Calculated properties

With r2SCAN meta-GGA, we obtain for an AsClCu2(11-20) slab in P3m1, trigonal (film thickness 8.3 Å) (remark: doubtful) a density of states within about 0.2 eV of the Fermi level of 0.465 states/eV per atom.

With BEEF-vdW, we obtain for an intermetallic V3Ag2(110) slab in I4/mmm, tetragonal (film thickness 6.4 Å) a work function of 4.52 eV.

With r2SCAN+D3(BJ), we obtain for ordered Rb0.5Na0.5MgP in P4mm, tetragonal a mean electronic relative permittivity of 5.684 and a long-wavelength refractive index (mean over directions) of 2.384.

Calculations on ordered W0.5Mo0.5SSe in Pmm2, orthorhombic with HSE06 hybrid DFT yield a calculated widest gap near the Fermi level of 1.040 eV and a calculated gap between filled and empty levels of 1.040 eV. In experiments on W0.5Mo0.5SSe (alloy, P63/mmc), the optical gap is 1.74 eV (nanostructure, UV-Vis absorbance).